DFT results

| Compound | Space group | Case | Method | Remark | Result | experiment |
|---|---|---|---|---|---|---|
| Hg3ZnSSe3 | R3m | - | PET-OMat-S (machine-learned potential) | - | min. optical phonon freq. at Γ (imag. as negative) 20.31 cm⁻¹ | - |
| AuLi | P63/mmc | - | GGA-PBEsol | - | density of states within about 0.2 eV of the Fermi energy 0.249 states/eV per atom; mean carrier speed at the Fermi energy 8.203 10⁵ m/s | - |
| Ba2SrZr2SnO9 | P3m1 | - | PET-OMat-S+D3(BJ) (machine-learned potential) | - | cell volume per atom 15 Å^3/atom | - |
| PbSi2C3 | Imm2, orthorhombic | - | mBJ | - | theoretical smallest valence-to-conduction band gap at the same k-point 1.288 eV | - |
| YBaCuFeO5 | P4mm, tetragonal | -1.5% uniaxial strain parallel to [001] | MACE-MPA-0 (machine-learned potential) | doubtful: it relaxed to a cell whose proportions differ from the given one's by over 8% | ΔE vs. the undeformed cell 0.736 meV atom⁻¹; stress along the uniaxial loading direction (positive for tension) -1.105 GPa | - |
| TiSiO4 | Cmmm, orthorhombic | - | SCAN | - | compression modulus 268 GPa | - |
| LiBS2 | P3m1, trigonal | -2% uniaxial strain parallel to [0001] | DFT-LDA | - | min. optical phonon freq. at Γ (imag. as negative) 121.1 cm⁻¹; one-third of the trace of the high-frequency dielectric tensor 6.377; isotropically averaged refractive index n(λ → ∞) 2.525 | - |
| ordered InGa0.5Al0.5O3 | R3, rhombohedral | - | GGA-PBEsol | - | polycrystalline shear modulus in the Voigt-Reuss-Hill approximation 82.68 GPa; Hill Young's modulus EH 217.3 GPa; elastic modulus C11 339.9 GPa; elastic modulus C12 167.5 GPa; elastic modulus C13 121.1 GPa | - |
| Nb3VSe6 | P6322 | +0.75% uniaxial strain along [1-100] | GGA-PBEsol | - | density of states within about 0.4 eV of the Fermi energy 0.210 states/eV per atom; spin polarization around the Fermi energy 61.95 %; largest local magnetic moment (spin contribution) 1.748 Bohr magnetons; ΔE vs. the undeformed cell 0.468 meV atom⁻¹; stress along the uniaxial loading direction (positive for tension) 1.167 GPa | - |
| α-Sr2CrO4 | I4/mmm | - | GGA-PBE | - | cell volume per atom 13 Å^3/atom | Sr2CrO4 (Pna21): volume = 14.80 Å³/atom (diffraction) |
| Ta3VO8 | P2/m, monoclinic | - | r2SCAN meta-GGA | doubtful | cell volume per atom 12 Å^3/atom | - |
| CuAu-ordered In0.5Ga0.5Sb | P-4m2, tetragonal | - | SCAN | - | cell volume per atom 32 Å^3/atom | - |
| ordered In0.4Ga0.4Al0.2P | R3m, rhombohedral | under biaxial strain of -2.4% in the (0001) plane | r2SCAN meta-GGA | - | theoretical smallest valence-to-conduction band gap at the same k-point 1.312 eV | - |
| Se | Pbam, orthorhombic | - | PBE+D3(BJ) | doubtful | mean carrier speed at the Fermi energy 11.15 10⁵ m/s | - |
| NbW4MoC6 | P-6m2 | - | revPBE | doubtful: it includes the strain energy of another functional's geometry | formation energy -0.2 eV per atom | - |
| ordered Ga0.5Al0.5P | P3m1, trigonal | 6 GPa | r2SCAN meta-GGA | without LO-TO splitting | ω_max(Γ) 485 cm⁻¹ | - |
| BiSbSeTe2 | - | two-dimensional crystal | GGA-PBE | doubtful | ionisation energy 5.2 eV | - |
| RbVNiO6 | Imma | - | PET-OMat-S (machine-learned potential) | - | cell volume per atom 13 Å^3/atom | - |
| BC2N | Pmm2, orthorhombic | +3% uniaxial strain parallel to [010] | GGA-PBE | - | ΔE vs. the undeformed cell 13.28 meV atom⁻¹; stress along the uniaxial loading direction (positive for tension) 23.48 GPa | - |
| HfSnO4 | Pmmn, orthorhombic | - | SCAN | - | theoretical smallest valence-to-conduction band gap at the same k-point 2.506 eV | - |
| ordered MoSSe0.25Te0.75 | Pm, monoclinic | - | PBE+D3(BJ) | - | formation energy -0.7 eV per atom | - |
| ordered Sn0.125Si0.875 | P-43m, cubic | - | SevenNet-l3i5 (machine-learned potential) | - | cell volume per atom 22 Å^3/atom | - |
| Zn4SeTe3 | P4mm | - | rev-vdW-DF2 | - | cell volume per atom 26 Å^3/atom | - |
| GeSi5 | P3m1 | - | SevenNet-0 (machine-learned potential) | - | cell volume per atom 21 Å^3/atom | - |
| ordered Ta1.5Nb0.5O5 | Pm, monoclinic | +3.6% biaxial strain in (001), no Poisson relaxation | r2SCAN meta-GGA | doubtful | directionally averaged hole effective mass (harmonic mean) 5.225 m_0 | - |
| HfSi5N8 | F-43m, cubic | - | PET-OMAD-S (machine-learned potential) | - | compression modulus 284 GPa | - |
| NaLaO2 | R-3m, rhombohedral | - | GGA-PBE | - | effective mass of electrons 0.43 m_0 | - |
| CoNi5Al6 | P2/m, monoclinic | - | MACE-MPA-0 (machine-learned potential) | - | cell volume per atom 12 Å^3/atom | - |
| MoSeTe | - | two-dimensional crystal, +4.5% in-plane biaxial strain | GGA-PBEsol | - | ΔE vs. the undeformed cell 46.97 meV atom⁻¹; mean in-plane stress (σxx + σyy)/2 (negative in compression) 4.534 N/m | - |
| W2VSi3 | Cm, monoclinic | - | r2SCAN meta-GGA | - | average V-site bond length (10 nearest neighbors) 2.683 Å | - |
| Ge2ZnO3 | C2/m, monoclinic | - | GGA-PBEsol | - | cell volume per atom 14 Å^3/atom | - |
| Fe5NiO8 | F-43m | - | WC | doubtful: it includes the strain energy of another functional's geometry | formation energy -1.2 eV per atom | - |